Calculated properties

hybrid DFT (HSE06) run on orthorhombic CaCu in Cmcm finished: V/N = 24.8 Å³ per atom
SevenNet-0 (machine-learned potential) run on ScNi4Ga in F-43m finished: formation energy from the elements = -0.45 eV/atom
hybrid DFT (HSE06) run on defect zincblende Si₃P₄, +1.5% biaxial (110) strain at constant perpendicular cell length finished: calculated Eg^dir = 1.126 eV
DFT (PBEsol) run on monoclinic CuIrS₂ in P2₁/m finished: bulk modulus B0 = 124 GPa
hybrid DFT (HSE06) run on rhombohedral KGdTe₂ in R3̄m, +1.6% [0001] uniaxial strain, lateral dimensions fixed (remark: without LO-TO splitting) finished: highest optical phonon frequency at Γ = 149 cm⁻¹
PET-MAD-S 1.6 (machine-learned potential) run on tetragonal LaScV₂O₈ in I4̄m2 finished: bulk modulus B0 = 119 GPa
DFT-LDA run on monoclinic TiZr₂S₆ in C2/m (remark: doubtful) finished: effective mass of electrons = 0.68 m_e
DFT (PBEsol) run on SbInSe3 in P21/m finished: θD^el = 194.6 K
optB88-vdW run on rhombohedral Pb₂CdSnSe₄ in R3m finished: V/N = 28.5 Å³ per atom
hybrid DFT (HSE06) run on monoclinic stannous selenide (SnSe) in P2₁/m, under an applied pressure of 1.5 GPa finished: V/N = 29.2 Å³ per atom; vs measured: SnSe (Fm-3m) at ambient pressure: volume 27.27 Å³/atom (diffraction)
hybrid DFT (HSE06) run on rhombohedral Al₆Si₅ in R3̄c, -1.6% biaxial strain parallel to (0001) finished: V/N = 18.7 Å³ per atom
DFT (PBEsol) run on InAl3Sb2As2 in R3m, on the lattice of InGa3Sb2As2 finished: calculated Eg^dir = 0.239 eV